Computed values

Q: What does DFT (PBEsol) give for Pb2CGe in P3m1?
A: The calculated density is 8.492 g/cm^3, the average nearest-neighbor distance is 2.410 Å, the a-axis length is 4.029 Å, the unit cell dimension c is 6.943 Å and the mean radius of the first coordination shell around the lead site is 2.380 Å.

Task: estimate the HSE06@PBE result for Na2FCl in R-3m.
Answer: theoretical smallest valence-to-conduction band gap at the same k-point 5.632 eV

Experimentally, AlSb (F-43m) has a volume of 28.86 Å³/atom (diffraction).
Q: What does MACE-MPA-0 (machine-learned potential) give for AlSb in F-43m?
A: The volume per atom is 29.9 Å³/atom.

Q: What does DFT (PBEsol) give for SnSi3 in P-3m1 (biaxially strained by -1.5% in the (10-10) plane, cell otherwise fixed)?
A: The E_strain is 6.018 meV per atom and the mean biaxial stress (tension positive) is -2.883 GPa.

Task: estimate the DFT (PBEsol) result for Co3Pd in C2/m (FM state).
Answer: a-axis length 8.369 Å, b-axis lattice constant 2.563 Å, unit cell dimension c 4.400 Å, calculated density 10.16 g/cm^3, average nearest-neighbor distance 2.454 Å and conventional-cell β 101.1 deg

Task: estimate the DFT (LDA) result for SnHf2SiO8 in P2 (remark: doubtful: it includes the strain energy of another functional's geometry).
Answer: formation energy from the elements -3.11 eV atom⁻¹

Task: estimate the DFT (LDA) result for SnSiO4 in Cmmm.
Answer: hole effective mass (harmonic mean over directions) 1.389 m₀, Hill shear modulus 123.9 GPa and Young's modulus (Voigt–Reuss–Hill average) 318.6 GPa

Q: What does MACE-MPA-0+D3(BJ) (machine-learned potential) give for Ba2CaTi3O9 in P-3m1?
A: The Hill shear modulus is 106.9 GPa, the Young's modulus (Voigt–Reuss–Hill average) is 268.4 GPa, the elastic stiffness coefficient c11 is 337.5 GPa, the elastic stiffness coefficient c12 is 111.5 GPa, the elastic stiffness coefficient c13 is 103.7 GPa and the elastic stiffness coefficient c33 is 335.4 GPa.

Measurements on MgZnO2 (alloy, P63mc) find a band gap of 4.5 eV (film).
Task: estimate the HSE06@PBE result for MgZnO2 in P3m1.
Answer: theoretical smallest valence-to-conduction band gap at the same k-point 3.467 eV

Task: estimate the DFT (PBEsol) result for Pb2HfSnO6 in Pmm2 (with the lattice vectors of Pb2TiSnO6).
Answer: theoretical band gap 2.27 eV

Experiment gives BN (P63/mmc) a band gap of 6.4 eV (hexagonal, approximate).
Q: What does DFT (LDA) give for h-BN?
A: The theoretical band gap is 3.33 eV.

Task: estimate the DFT (LDA) result for AgCu2AuSn2 in I4mm.
Answer: near-Fermi-level density of states (DOS, window half-width ≈ 0.2 eV) 0.303 states/eV per atom